crystal & symmetry & system & theory & remark & result & measured \\
\hline
yttrium niobate (YNbO$_{4}$) & P2$_{1}$ & - & TPSS & - & calculated maximum gap around the Fermi energy 2.835 eV; calculated ε(lowest unoccupied) − ε(highest occupied) 2.835 eV & YNbO4 (C2/c): optical gap 4.3 eV (luminescence excitation spectrum) \\
Y$_{2}$PCl$_{3}$ & P4/mmm & silicon replacing phosphorus (Si$_{\mathrm{P}}$), 1 out of 4 & r2SCAN & - & ΔE$_{sub}$ 2.19 eV & - \\
magnesium metatitanate (MgTiO$_{3}$) & - & film, in (0001) orientation,, thickness ≈ 9 Å, Sn substituted for the outermost Mg & PBE & - & ionization energy 5.64 eV & - \\
silver copper sulfide (AgCuS) & Cmcm & (100) facet, 3.9 Å thick layer & PBE & - & calculated min. direct gap 2.467 eV & bulk AgCuS (room-temperature orthorhombic (beta), Cmc21): band gap 0.9 eV (optical diffuse reflectance) \\
Sn2GeSe6 & P-31m & sheet, 1 layer & LAK & doubtful: it includes the strain energy of another functional's geometry & ΔE$_{f}$ -0.20 eV/atom & - \\
Cr3Te & Fm-3m & (110) surface, 8.3 Å film & WC & doubtful & net magnetic moment μ 0.17 Bohr magnetons per atom & - \\
tin(IV) selenide (SnSe$_{2}$) & - & two-dimensional structure, with +0.5% equibiaxial strain applied in the sheet plane & PBE+D3(BJ) & - & ionization energy 6.12 eV & - \\
Hf$_{3}$Zr$_{3}$Pd$_{2}$Si$_{8}$ & Pm & aluminum replacing silicon (Al$_{\mathrm{Si}}$) (site 3 of 8), 12.5% Al substitution & r2SCAN & - & electronic density of states near the Fermi level (within about 0.4 eV) 0.362 states/eV per atom & - \\
ferroelectric LiNbO3 & R3c & (11-20) surface, 7.7 Å film & HSE06@PBE & - & ionization energy 8.33 eV & - \\
Al$_{4}$PAs$_{2}$Sb & R3m & - & AM05 & doubtful: it includes the strain energy of another functional's geometry & ΔE$_{f}$ -0.33 eV/atom & - \\
elemental mercury (Hg) & P6/mmm & (11$\bar{2}$0) facet, 11.2 Å thick layer & PET-OMat-S (machine-learned potential) & - & γ$_{surf}$ 0.05 J/m² & - \\
2H delafossite cuprous aluminate & - & (11$\bar{2}$0) facet, 7.2 Å thick layer & HSE06 & - & E$_{vac}$ − E$_{CBM}$ 2.74 eV & - \\
SSb$_{2}$SeTe & P2/m, #10 & Ge substitutional on Sb (Ge$_{Sb}$) (next to 2 S, 1 Se and 3 Te), site fraction 1/16 & MACE-MPA-0+D3(BJ) (machine-learned potential) & - & ΔE$_{sub}$ 0.06 eV & - \\
MgZnO$_{2}$ & P4/mmm & (110) facet, 10.7 Å thick layer & vdW-DF-C09 & - & calculated band gap E$_{g}$ 1.45 eV & Mg0.5Zn0.5O (alloy): band gap 4.5 eV (film, metastable solid solution) \\
O3-sodium cobalt oxide & - & neutral vacant sodium site (Va$_{\mathrm{Na}}$), 28-atom host supercell, chemical potentials taken from the elemental phases & PBEsol & - & formation energy E$_{f}$ 1.54 eV & - \\
GeSi3O8 & Cmmm & neutral O interstitial, 24-atom cell, from the pure elements & PBE & - & formation energy E$_{f}$ 4.47 eV & - \\
NaLi5P2 & P3m1 & (11-20) surface, 6.5 Å film & LDA & - & ionization energy 3.61 eV & - \\
Ga2TeSe & R3m & sheet, 3 layers & SCAN & doubtful & E$_{vac}$ − E$_{CBM}$ 3.77 eV & - \\
MgAuGa & P31m & - & RPBE & - & electronic density of states near the Fermi level (within about 0.4 eV) 0.297 states/eV per atom & - \\
AlZr & P$\bar{6}$m2 & (11$\bar{2}$0) facet, 10.8 Å thick layer & optB86b-vdW & - & work function φ 3.36 eV & - \\
Sc$_{3}$Al$_{2}$N$_{5}$ & C2/m & - & r2SCAN & doubtful: it includes the strain energy of another functional's geometry & ΔE$_{f}$ -1.81 eV/atom & - \\
CoCuGaAs & Pmn2$_{1}$ & - & PBE & - & ΔE$_{f}$ -0.12 eV/atom & - \\
GeBi2Te4 & R-3m & - & r2SCAN+rVV10 & - & calculated min. direct gap 0.733 eV & band gap 0.18 eV \\
HfPdSi & - & film, in (001) orientation,, approximately 11 Å thick & PBEsol & - & work function φ 3.94 eV & - \\
Ru$_{2}$GeSi & P2$_{1}$ & - & PBE0+D3(BJ) & doubtful: the step to a band edge, which was taken from another method's bands, may not hold here & calculated band gap E$_{g}$ 1.23 eV & RuSi0.5Ge0.5 (alloy, P213): band gap 0.2 eV (electrical transport) \\
TiNbCN & I-4m2 & - & LDA & - & density 6.877 g/cm3; average nearest-neighbor distance 2.128 Å; unit-cell parameter a 4.317 Å; c-axis length 8.645 Å; average distance d$_{avg}$ from N to the 6 nearest atoms 2.174 Å; average distance d$_{avg}$ from C to the 6 nearest atoms 2.145 Å & - \\
thortveitite-type magnesium pyroarsenate & - & (110) facet, 5.2 Å thick layer & PBE & - & average nearest-neighbor distance 1.761 Å; film thickness (nucleus to nucleus) 4.273 Å; closest atom–atom distance 1.686 Å & - \\
delafossite AuAlO$_{2}$ & R$\bar{3}$m & neutral vacant aluminum site (Va$_{\mathrm{Al}}$), 28-atom host supercell, chemical potentials taken from the elemental phases & PBEsol & - & formation energy E$_{f}$ 7.74 eV & - \\
LiFeN & P6$_{3}$mc & (11$\bar{2}$0) facet, 5.9 Å thick layer & PBEsol & doubtful & γ$_{surf}$ 1.90 J/m² & - \\
silicon dioxide (SiO$_{2}$) & Pna2$_{1}$ & - & PBE+D3 & doubtful: it includes the strain energy of another functional's geometry & ΔE$_{f}$ -2.74 eV/atom & SiO2 (phase not stated): formation enthalpy -910.9 kJ/mol (298 K) \\
Nb$_{2}$CO & P$\bar{6}$m2 & - & PBE & - & lowest zone-centre optic mode frequency (negative when imaginary) 187.1 cm-1 & - \\
1T-platinum diselenide & P$\bar{3}$m1 & neutral selenium-on-platinum antisite (Se$_{\mathrm{Pt}}$), -1.5% biaxial strain in the (0001) plane, 27-atom supercell & PBE+D3(BJ) & - & electronic density of states near the Fermi level (within about 0.4 eV) 0.261 states/eV per atom & - \\